anti-CdCl2-type Cs2O: calculated and measured properties

Formation energy: calculated: SevenNet-0+D3(BJ) (machine-learned potential) -1.11 eV/atom; HSE06+D3 -1.102 eV/atom; vdW-DF3-opt2 -1.185 eV/atom; SevenNet-l3i5 (machine-learned potential) -0.992 eV/atom; SevenNet-l3i5+D3(BJ) (machine-learned potential) -1.095 eV/atom; MACE-MPA-0 (machine-learned potential) -1.077 eV/atom; SCAN -1.162 eV/atom; DFT (r2SCAN) -1.122 eV/atom; DFT (PBEsol) -1.076 eV/atom; r2SCAN+rVV10 -1.195 eV/atom | measured: -346 kJ/mol, or -1.195 eV/atom (formation enthalpy, hexagonal, 298 K)
Volume: calculated: MS2 35.02 Å³/atom; SevenNet-l3i5+D3(BJ) (machine-learned potential) 34.37 Å³/atom; AM05 35.71 Å³/atom; r2SCAN+rVV10 31.9 Å³/atom; PET-OMat-S (machine-learned potential) 36.47 Å³/atom; PET-OMAD-S (machine-learned potential) 33.37 Å³/atom; vdW-DF3-opt2 32.31 Å³/atom; SevenNet-0+D3(BJ) (machine-learned potential) 35.03 Å³/atom; PBEsol+D3(BJ) 29.99 Å³/atom; DFT (PBE) 38.08 Å³/atom; DFT-LDA 30.61 Å³/atom; DFT (PBEsol) 33.81 Å³/atom; revPBE+D3(BJ) 33.93 Å³/atom; DFT (r2SCAN) 34.33 Å³/atom | measured: 33.10 Å³/atom (diffraction)